First-principles data

* Mg5Ta3N8 (space group No. 166): GGA-PBEsol area-weighted mean surface energy from the Wulff construction 1.28 J m⁻², fraction of the Wulff shape covered by the predominant {hkl} family 100 %, flatness of the minimum-surface-energy crystal shape 1, equilibrium crystal shape (ECS) elongation 1.01, sphericity of the Wulff shape 0.81, 5 nm particle formation energy -1.080 eV per atom
* CdSiN2 (space group No. 33), neutral N vacancy (VN): r2SCAN with the RPA's correction N vacancy formation energy with RPA correction 4.16 eV
* ZrOTe (space group No. 129): r2SCAN+rVV10 shear modulus 38 GPa, E 92 GPa
* PrLu31O32(O2)16 (space group No. 8): r²SCAN (remark: 4f moments left out) net spin moment 0.00 Bohr magnetons per atom
* CaC2-type CeC2, (110)-oriented surface: r²SCAN molecular N2 adsorption energy (DFT, r2SCAN) -0.14 eV
* FeTaNb2Se10 (space group Pm): r2SCAN+rVV10 (remark: the magnetic order is undecided) maximum on-site magnetic moment 2.73 Bohr magnetons, saturation magnetization 0.09 T, absolute spin polarisation at the Fermi level 35 %, lowest energy among non-FM spin configurations, referenced to FM 1 meV per magnetic atom
* TiNb2B4 (space group No. 71), (114)-oriented surface: r²SCAN WF 3.75 eV
* Mo5SiB2 (space group I4/mcm): r²SCAN E_f -0.43 eV per atom
* Sr8LuMn15Sb16 (space group Cm): r2SCAN+rVV10 average volume per atom 28.1 Å3/atom
* HfZrS6 (space group No. 6): HSE06+D3 theoretical minimum direct energy gap 1.97 eV, theoretical electronic band gap Eg with SOC included 1.85 eV, density ρ 4.88 g/cm3, energy above the convex hull of competing phases 0 meV per atom
* Zr4Cu3 (space group I4/mmm), no spin: r²SCAN E_f -0.10 eV per atom
* AlB2-type ThAl2: r²SCAN density ρ 6.76 g/cm3, cohesive energy (E_coh) 4.88 eV per atom, total density of states (TDOS) at EF 0.15 per eV per atom [expt.: density = 6.85 g/cm³ (AlB2 type, powder, X-ray density)]
* Zn2TeSe (space group No. 160): the study of doping limits (r2SCAN+rVV10, against HSE06's band edges) n-type doping limit below the conduction band minimum -0.16 eV, p-type doping limit above the VBM -0.71 eV
* rock-salt PbSe (space group Fm-3m): r2SCAN+rVV10 theoretical minimum direct energy gap 0.56 eV [expt.: smallest direct gap = 0.29 eV (rocksalt, 300 K)]
* Chevrel phase CaMo6S8: r²SCAN average volume per atom 18.7 Å3/atom
* Zr2BeSi (space group No. 11), (20-1)-oriented surface: r²SCAN WF 3.55 eV
* spinel MnFe2O4 (space group Fd-3m), (100) surface: r2SCAN+U+rVV10 surface energy per unit area 1.49 J m⁻²
* tetragonal BiOBr (space group No. 129): HSE06+D3 theoretical band gap 3.01 eV [expt.: band gap = 2.8 eV (matlockite (PbFCl type), approximate)]
* TaON (space group No. 12), neutral N vacancy (VN): r²SCAN change in total cell magnetization due to one vacancy 0.00 Bohr magnetons
* kagome FeSn, pH: 7: a Pourbaix diagram (r2SCAN, with tabulated energies of ions and oxides) aqueous decomposition free energy ΔG_pbx at 0 V and pH 7 0.52 eV per atom, dissolved plus gaseous atom fraction on an O- and H-free basis (pH = 7, E = 0 V) 50 %, volume ratio of oxygen-containing solid products to the parent phase at pH 7 and 0 V 1.0
* Co6Al19 (space group No. 12): r²SCAN shear modulus 71 GPa, E 181 GPa
* BeHgGe2As4 (space group No. 82): r²SCAN theoretical band gap 0.44 eV
* C6O10N10F2 (space group P21/c): r2SCAN+rVV10 density ρ 2.02 g/cm3, energy above the convex hull of competing phases 909 meV per atom, cohesive energy (E_coh) 4.48 eV per atom
* NiMn2N2 (space group I4/mmm), neutral N vacancy: r²SCAN change in total cell magnetization due to one vacancy 2.76 Bohr magnetons
* Cu8As (space group No. 139), (301)-oriented surface: r²SCAN WF 4.83 eV
* LuCuSn (space group No. 186), (10-12)-oriented surface: RPBE ΔE_O (RPBE) -2.36 eV, RPBE-calculated adsorption energy E_ads for OOH 2.21 eV, RPBE ΔΔE_ads (O − OOH) -4.57 eV
* monoclinic SrNb2O6: HSE theoretical band gap 4.53 eV [expt.: band gap = 4.18 eV (powder, UV-vis diffuse reflectance absorption edge)]
* ErInTe2 (space group No. 166): r2SCAN+rVV10 (remark: 4f levels left out) theoretical band gap 0.00 eV
* Ca2Cu2Ag (space group No. 65), (041)-oriented surface: r²SCAN WF 3.01 eV
* CaB2O4(I): HSE theoretical minimum direct energy gap 7.30 eV
* Mn2GaC MAX phase: r²SCAN density ρ 7.05 g/cm3, energy above the convex hull of competing phases -15 meV per atom, cohesive energy (E_coh) 4.40 eV per atom, total density of states (TDOS) at EF 0.39 per eV per atom [expt.: density = 6.96 g/cm³ (theoretical density from lattice parameters)]
* Cu2V6O15 (space group P-1): r²SCAN average volume per atom 11.6 Å3/atom